GGA-PBEsol predicts that Mo$_{3}$Te (space group Fm$\bar{3}$m, No. 225) has a computed VBM–CBM gap of 0.0 eV. MACE-MPA-0 (machine-learned potential) gives Mo$_{3}$C (space group Cmcm, No. 63) (external pressure of 6 GPa) an average volume per atom of 13 Å3/atom. WC predicts that SiGe (space group P6$_{3}$/mmc, No. 194) has an average DOS within approximately ±0.2 eV of the Fermi level of 0.367 states/eV per atom and a ⟨v$_{F}$⟩ of 11.02 10⁵ m/s. GGA-PBEsol predicts that GaAlSb2 (space group P3m1) has an average volume per atom of 29 Å3/atom. GGA-PBEsol gives L21 SnTiRu$_{2}$ a bulk modulus B$_{0}$ of 229 GPa. LDA gives GeSi$_{5}$C$_{6}$ (space group P3m1, No. 156) (+1.5% axial strain in the [11$\bar{2}$0] direction) an electron effective mass of 0.42 m_0. GGA-PBEsol gives Al$_{6}$CoRhRu$_{4}$ (space group P4mm, No. 99) (+2.25% biaxial strain parallel to (001), zero out-of-plane strain) an E(ε) − E(0) of 18.72 meV per atom and an average of the two in-plane principal stresses (tension taken as positive) of 9.870 GPa. SevenNet-0 (machine-learned potential) predicts that AlGaN$_{2}$ (space group P3m1, No. 156) (P3m1 ordering, 38% unlike pairs) has an E − E(P3m1 order, 25% unlike pairs) of 0.614 meV per atom. GGA-PBEsol gives epsilon-tantalum nitride (space group P$\bar{6}$2m, No. 189) (-3% biaxial strain parallel to (0001), zero out-of-plane strain) an average DOS within approximately ±0.2 eV of the Fermi level of 0.089 states/eV per atom, an E(ε) − E(0) of 54.25 meV per atom and an average of the two in-plane principal stresses (tension taken as positive) of -26.75 GPa. r²SCAN predicts that In$_{4}$NP$_{3}$ (space group R3m, No. 160) has an average volume per atom of 23 Å3/atom. WC gives δ′-dititanium nitride an average DOS within approximately ±0.2 eV of the Fermi level of 0.437 states/eV per atom. HSE06 predicts that AlGaScN$_{3}$ (space group P3m1, No. 156) (+1.8% [1$\bar{1}$00]/[11$\bar{2}$0] shear strain) has a computed minimum direct band gap of 3.183 eV. GGA-PBE gives Hg3SSeTe (space group P3m1) a bulk modulus B$_{0}$ of 41 GPa. GGA-PBEsol predicts that Al$_{2}$GaN$_{3}$ (space group Cmc2$_{1}$, No. 36) (-1.6% (001) biaxial strain) has an E(ε) − E(0) of 7.940 meV per atom and an average of the two in-plane principal stresses (tension taken as positive) of -7.564 GPa. AM05 gives zirconium silicate (space group F$\bar{4}$3m, No. 216) (-1.5% (110) biaxial strain) a computed minimum direct band gap of 5.173 eV. GGA-PBEsol predicts that In$_{2}$Pd$_{3}$PCl (space group R3m, No. 160) (external pressure of 5 GPa) has a (V − V$_{0}$)/V$_{0}$ of -5.101 %. In the lab, unstrained Os3LuB2 (P6/mmm) shows a = 5.461, c = 3.07 Å (polycrystal, powder XRD). r²SCAN predicts that Os$_{3}$LuB$_{2}$ (space group P6/mmm, No. 191) (+0.8% (10$\bar{1}$0) biaxial strain) has a cell length c of 3.035 Å, a volumetric mass density of 16.07 g cm⁻³, an average distance from each atom to its closest neighbor of 2.335 Å, a smallest first-neighbour distance of boron of 2.194 Å, a distance from boron to the furthest atom in its first coordination sphere of 2.195 Å and an ε$_{⊥}$ (normal to the (10$\bar{1}$0) plane) of -0.727 %. PET-OMat-S (machine-learned potential) gives SnBaS$_{2}$ (space group R$\bar{3}$m, No. 166) (remark: without LO-TO splitting) a top zone-centre optical mode of 218 cm^-1. PET-MAD-S 1.6 (machine-learned potential) gives LiCu4PSb2 (space group P4/mmm) a stiffness matrix element C11 of 44.05 GPa, a stiffness matrix element C12 of 31.08 GPa, a stiffness matrix element C13 of 43.80 GPa, a stiffness matrix element C33 of 122.9 GPa and a stiffness matrix element C44 of -14.45 GPa. As measured, unstrained MgS (Fm-3m) has a volume of 17.61 Å³/atom (diffraction). PET-OMAD-S (machine-learned potential) gives rock-salt magnesium sulfide (space group Fm$\bar{3}$m, No. 225) (-1% (001) biaxial strain) an average volume per atom of 17 Å3/atom. GGA-PBE gives a two-dimensional crystal of ScBiSeTe$_{2}$ (uniaxially strained by +4.8% along a shortest lattice vector) an electron affinity of 4.7 eV. Measurements on unstrained AlN (P63mc) find a volume of 10.43 Å³/atom (diffraction). GGA-PBEsol predicts that wurtzite AlN (space group P63mc) (-0.5% uniaxial strain along [1-100]) has an average volume per atom of 10 Å3/atom. LDA gives PbSnCs$_{2}$Cl$_{3}$Br$_{3}$ (space group Pm, No. 6) (external pressure of 4.5 GPa) (remark: doubtful: it relaxed to a cell whose proportions differ from the given one's by over 8%) an electron effective mass of 0.26 m_0. GGA-PBE predicts that Ti$_{3}$NbO$_{8}$ (space group P2/m, No. 10) has a formation enthalpy of -2.9 eV/atom. GGA-PBEsol gives AlInPAs (space group R3m, No. 160) (-2% (10$\bar{1}$0) biaxial strain) a computed VBM–CBM gap of 0.7 eV. GW (G0W0@PBE) gives AlGaBAs$_{3}$ (space group P3m1, No. 156) (+0.8% (0001) biaxial strain) a computed minimum direct band gap of 0.653 eV. SevenNet-0 (machine-learned potential) predicts that RhPtO4 (space group Pmmm) has a softest optical mode frequency at q = 0 (negative if unstable) of -39.59 cm^-1. GGA-PBEsol gives ScMo2Cr (space group P2/m) (-1% biaxial strain in the (100) plane) an average DOS within approximately ±0.2 eV of the Fermi level of 1.069 states/eV per atom, a ⟨v$_{F}$⟩ of 3.502 10⁵ m/s, an E(ε) − E(0) of 2.386 meV per atom and an average of the two in-plane principal stresses (tension taken as positive) of -2.425 GPa. GGA-PBEsol predicts that Ni9Al2Ge (space group P4/mmm) (+1.5% biaxial strain in the (100) plane) has a largest single-site spin moment (m$_{max}$) of 0.230 μ_B, an E(ε) − E(0) of 3.498 meV per atom and an average of the two in-plane principal stresses (tension taken as positive) of 3.097 GPa. RPBE gives InScLu$_{2}$N$_{4}$ (space group I$\bar{4}$m2, No. 119) (-1.5% (110) biaxial strain) a computed minimum direct band gap of 0.655 eV. Experimentally, Pt (Fm-3m) has a bulk modulus of 282.7 GPa (fcc, 298 K, derived from single-crystal elastic constants). LAK predicts that face-centered cubic platinum has a bulk modulus B$_{0}$ of 208 GPa. GGA-PBE gives Pt$_{3}$Sc$_{2}$Si$_{2}$ (space group Pbam, No. 55) (+2.25% biaxial strain parallel to (010), zero out-of-plane strain) an average distance from each atom to its closest neighbor of 2.571 Å, a smallest first-neighbour distance of platinum of 2.435 Å and a distance from platinum to the furthest atom in its first coordination sphere of 2.577 Å.